[optB88-vdW] MoWS2Se2 (P3m1), +1% biaxial strain in the (0001) plane: calculated smallest direct gap = 1.356 eV; vs experiment: MoWS2Se2 (alloy, P63/mmc): optical gap 1.74 eV (nanostructure, UV-Vis absorbance)
[PW91] Zr2CaSrO6 (P4/mmm): calculated smallest direct gap = 3.628 eV